Simulation summary

Ba<sub>3</sub>SSe<sub>2</sub> (P-3m1); PET-OMAD-S (machine-learned potential); energy of formation -2.1 eV per atom
Ba3SSeTe (No. 13), superlattice, 2/2 stacking; PET-OMAD-S (machine-learned potential); energy of formation -1.9 eV per atom
ordered In<sub>0.5</sub>Ga<sub>0.5</sub>Se, 2D sheet; rev-vdW-DF2; energy of formation -0.4 eV per atom
CuTlSe2 (I-42d); r2SCAN; energy of formation -0.3 eV per atom [experiment: formation enthalpy = -97.91 kJ/mol (298 K, EMF)]
MgGeSbAs (I212121), 1 + 1 superlattice; r2SCAN; energy of formation -0.2 eV per atom
HfZrAl<sub>3</sub> (C2), 4/4 superlattice; BEEF-vdW; energy of formation -0.5 eV per atom
MoNi<sub>3</sub> (P6<sub>3</sub>/mmc); r2SCAN; energy of formation 0.0 eV per atom
NiPtO<sub>4</sub> (P-3m1), 2/2 superlattice; rVV10; energy of formation -0.7 eV per atom
SrNiRuGe<sub>2</sub> (I-4m2); r2SCAN; energy of formation -0.5 eV per atom
ordered Hf<sub>0.5</sub>Zr<sub>0.5</sub>Ge<sub>2</sub> (C2/m), 2/2 superlattice; PET-MAD-S 1.6 (machine-learned potential); energy of formation -0.6 eV per atom
Na<sub>2</sub>SrSeS (P-3m1), 2/2 superlattice; WC (remark: doubtful: it includes the strain energy of another functional's geometry); energy of formation -1.6 eV per atom
Fe<sub>3</sub>Si (triiron silicide) (Pm-3n); PET-OMat-S (machine-learned potential); energy of formation -0.3 eV per atom [experiment: Fe3Si (Fm-3m): formation enthalpy = -103 kJ/mol, or -0.267 eV per atom (at 298 K, by metal solution calorimetry)]